When Co2TiSn (Fm-3m) is measured, the ordered moment is 1.03 μB (for Co, Moment per Co).
Task: estimate the AM05 result for Heusler Co2TiSn [Fm-3m].
Answer: spin magnetic moment of Co 1.00 Bohr magnetons and spin magnetic moment of Ti 0.01 Bohr magnetons